Within PBEsol+SOC, phosphorus incorporated on the oxygen sublattice (next to 1 W) in hexagonal tungsten(VI) oxide [P6_3/mcm, #193] (1 out of 18) is found to have a total spin moment per cell of 0.919 μB, a highest spin moment of any atom of 0.288 μB and a maximum on-site orbital magnetic moment (absolute value) of 0.002 μB.
Within LDA, the AuYMg2 (001) surface [Cmcm, #63] (film thickness 12.0 Å) (remark: doubtful: it includes the strain energy of another functional's geometry) is found to have a specific surface energy of 1.14 J/m^2.
the NiPt2PdGe2 (11-20) surface [P3m1, #156] (film thickness 4.0 Å) was studied in MACE-MPA-0 (machine-learned potential), where its specific surface energy equals 1.21 J/m^2.
Within r2SCAN+D3(BJ), the GaIn4As2Sb3 (100) surface [I-4m2, #119] (film thickness 8.9 Å) (remark: doubtful: it includes the strain energy of another functional's geometry) is found to have a specific surface energy of 0.57 J/m^2.
Within HISS, a freestanding sheet of In2SeS [P6_3mc, #186] (thickness 1 layer) (remark: doubtful) is found to have an ionisation energy of 7.11 eV.
the CoIr2Ru (100) surface [I4/mmm, #139] (film thickness 7.5 Å) was studied in r2SCAN, where its density of states N(E) averaged over approximately EF ± 0.2 eV equals 1.083 states/eV per atom, its spin polarisation near the Fermi level equals -8.07 % and its highest spin moment of any atom equals 2.087 μB.
NiPt2Cs2Se4 [Fmmm, #69] was studied in r2SCAN, where its me* equals 1.68 m_0.
The neutral hydrogen vacancy in OsBa2H6 [Fm-3m, #225] (cell size N_atoms = 36) was studied in PBEsol, where its total spin moment per cell equals 0.998 μB and its highest spin moment of any atom equals 0.251 μB.
Cu6BiSbTe8 [Amm2] was studied in HSE06 (remark: doubtful: it includes the strain energy of another functional's geometry), where its alloy formation enthalpy from the I-42m parent compounds Cu3BiTe4 and Cu3SbTe4 equals 1.030 meV/atom.
Within AM05, aluminum incorporated on the germanium sublattice (next to 6 Cu and 3 Rh) in RhCuGe [P-62m, #189] (1 out of 9) is found to have a density of states N(E) averaged over approximately EF ± 0.4 eV of 0.348 states/eV per atom.
Within r2SCAN, the IrRuSc2 (110) surface [Fm-3m, #225] (film thickness 9.0 Å) is found to have a specific surface energy of 2.23 J/m^2.
Within PBEsol, Cu2NiCo4 [C2/m, #12] is found to have a volumetric mass density of 9.374 g cm⁻³, an average nearest-neighbor distance ⟨dNN⟩ of 2.414 Å, an a-axis length of 10.80 Å, a length of lattice vector b of 2.464 Å, a unit-cell parameter c of 6.069 Å and a conventional unit-cell parameter β of 112.4 deg.
Within r2SCAN+rVV10, the neutral scandium vacancy (next to 3 P and 3 S) in Sc8P3S4 [C2/m, #12] (30-atom supercell, referenced to the pure elements) (remark: doubtful: it includes the strain energy of another functional's geometry) is found to have an energy of formation of 3.30 eV.
Gallium incorporated on the aluminum sublattice (next to 8 Al, 4 Co, 1 Cu and 1 Ru) in Al3CuCo3Ru [P4mm, #99] (1 out of 12) was studied in r2SCAN+rVV10, where its density of states N(E) averaged over approximately EF ± 0.4 eV equals 0.560 states/eV per atom, its spin polarisation near the Fermi level equals -38.87 %, its total spin moment per cell equals 17.32 μB and its highest spin moment of any atom equals 1.997 μB.
Gallium incorporated on the aluminum sublattice (next to 6 Al and 6 Zn) in Al3Zn2 [P-3m1, #164] (1 out of 21) was studied in PBEsol, where its density of states N(E) averaged over approximately EF ± 0.4 eV equals 0.348 states/eV per atom.
Within r2SCAN, the (10-11) surface of Ta7Ir6 [R-3m] (8.9 Å film) is found to have a density of states N(E) averaged over approximately EF ± 0.2 eV of 0.919 states/eV per atom.
Gold incorporated on the copper sublattice in Cu3Sc3SiGe2 [P31m, #157] (1 out of 9) was studied in HSE12, where its density of states N(E) averaged over approximately EF ± 0.4 eV equals 0.108 states/eV per atom.
the Pb3SeTe2 (001) surface [Immm, #71] (film thickness 20.1 Å) was studied in HSE06, where its ionisation energy equals 4.91 eV.
Within optB88-vdW, gallium incorporated on the boron sublattice in Ru2Y2BSi2 [C2/m, #12] (1 out of 4) (remark: doubtful: it includes the strain energy of another functional's geometry) is found to have a substitution energy of 1.68 eV.
Within HSE06, rhenium incorporated on the copper sublattice (site 2 of 2) in kesterite-type copper zinc tin sulfide (1 out of 8) is found to have a calculated HOMO-LUMO gap of 0.159 eV.
Within mBEEF, the VMg5O6 (010) surface [C2/m, #12] (film thickness 13.4 Å) (remark: doubtful) is found to have a magnetic moment per atom of 0.22 Bohr magnetons per atom.
Within BEEF-vdW, the (11-20) surface of Ti2CAs [R-3m] (4.8 Å film) is found to have a workfunction of 4.61 eV.
the RuNb7 (100) surface [I4/mmm, #139] (film thickness 4.6 Å) was studied in HSE06, where its calculated band-gap energy equals 0.00 eV.
the Ag8Sc (110) surface [I4/mmm, #139] (film thickness 12.2 Å) was studied in LDA (VWN), where its density of states N(E) averaged over approximately EF ± 0.2 eV equals 0.497 states/eV per atom.
The neutral silver vacancy (site 2 of 4) in SnAl2Ag9 [P4/mmm, #123] (cell size N_atoms = 24) was studied in HSE06, where its density of states N(E) averaged over approximately EF ± 0.4 eV equals 0.274 states/eV per atom.
Within HSE06, the NiCo3 (111) surface [Pm-3m, #221] (film thickness 10.0 Å) (remark: doubtful: the cells may be in different spin or electronic states, so their differences needn't come from the stated change) is found to have a magnetic moment per atom of 1.62 Bohr magnetons per atom.
Within PBEsol, the quaternary Heusler SnCoRhMn (110) surface [F-43m, #216] (film thickness 8.6 Å) is found to have a density of states N(E) averaged over approximately EF ± 0.2 eV of 0.663 states/eV per atom, a spin polarisation near the Fermi level of 8.92 % and a highest spin moment of any atom of 3.741 μB.
Within r2SCAN+D3(BJ)-ATM, the VFrTe2 (100) surface [C2/c, #15] (film thickness 11.3 Å) is found to have a density of states N(E) averaged over approximately EF ± 0.2 eV of 0.477 states/eV per atom, a spin polarisation near the Fermi level of 100 % and a highest spin moment of any atom of 2.290 μB.
Bismuth incorporated on the silicon sublattice in WHfSi [Pnma, #62] (1 out of 8) was studied in HSE06, where its density of states N(E) averaged over approximately EF ± 0.4 eV equals 0.353 states/eV per atom.
The neutral cobalt vacancy (next to 4 Co, 4 Ru and 4 W) in Co3Ru3WTi [P4mm, #99] (32-atom supercell, referenced to the pure elements) was studied in MACE-MPA-0 (machine-learned potential), where its energy of formation equals 2.10 eV.
the GaBiTeO6 (11-20) surface [P312, #149] (film thickness 7.8 Å) was studied in HSEsol+SOC, where its calculated minimum direct band gap equals 3.358 eV. Experimentally, bulk GaBiTeO6 (P312) has a band gap of 3.49 eV (298 K, UV-vis diffuse reflectance).
Within optB88-vdW, KScSe2 [R3m] (remark: doubtful: it includes the strain energy of another functional's geometry) is found to have an E_f of -1.74 eV atom⁻¹.